First-principles data

With r2SCAN+SOC, we obtain for ScZrP2 (R-3m, #166) an atomic volume of 18.6 Å³/atom.
With r2SCAN+D3(BJ), we obtain for LiAlSe2 (P-4m2) an atomic volume of 22.5 Å³/atom.
Calculations on AlN (R3m, #160) (+0.8% uniaxial strain along [0001]) with GGA-PBEsol yield an atomic volume of 10.5 Å³/atom. Measurements on unstrained AlN (P63mc) find a volume of 10.43 Å³/atom (diffraction).
With N12-SX, we obtain for Au2ZnSnS4 (I-42m) an atomic volume of 22.6 Å³/atom.
Calculations on PbSn4Se5 (R-3m, #166) with DFT-LDA yield an atomic volume of 26.0 Å³/atom.
With HSE06+D3(BJ), we obtain for Hf2TaSe4Te2 (P3m1, #156) an atomic volume of 23.8 Å³/atom.
With optB88-vdW, we obtain for BaMg3S4 (P63/mmc, #194) an atomic volume of 21.4 Å³/atom.
With r²SCAN, we obtain for MgCdS2 (P3m1) (-3% uniaxial strain along [1-100]) an atomic volume of 23.8 Å³/atom.